First-principles data

SiP in P-3m1 was studied in HSE06+D3(BJ), where its calculated energy band gap equals 1.03 eV. Measurements on SiP (Cmc21) find a band gap of 1.71 eV.
Within optB88-vdW, In3GaAl2Sb6 in P3m1 is found to have a calculated energy band gap of 0.00 eV.
InGeGaTe3 in I4mm was studied in r2SCAN+SOC, where its calculated energy band gap equals 0.00 eV.
Sr4GeS5 in I4 was studied in PBEsol, where its E_f equals -1.80 eV/atom.
c-BN (+1% biaxial strain in the (111) plane) was studied in HSE06, where its calculated smallest direct gap equals 10.41 eV. Experiment gives BN (hexagonal (h-BN), P63/mmc) a smallest direct gap of 6.45 eV (film, doped, 300 K, photocurrent excitation spectroscopy).
Within PBEsol, PbGeTeO6 in P312 is found to have a c13 of 62.18 GPa, a c33 of 122.6 GPa, a c44 of 42.50 GPa, a ν_VRH of 0.301, a polycrystalline P-wave velocity of 5.125 km/s and an aggregate shear-wave velocity VS of 2.733 km/s.
Within PET-OMat-S (machine-learned potential), AlAgPdPt in P4mm is found to have a lowest zone-center optical phonon frequency (negative if imaginary) of 78.52 cm⁻¹.
Within PBEsol, Pb5C2Ge3 in Cm is found to have a lowest zone-center optical phonon frequency (negative if imaginary) of 28.86 cm⁻¹.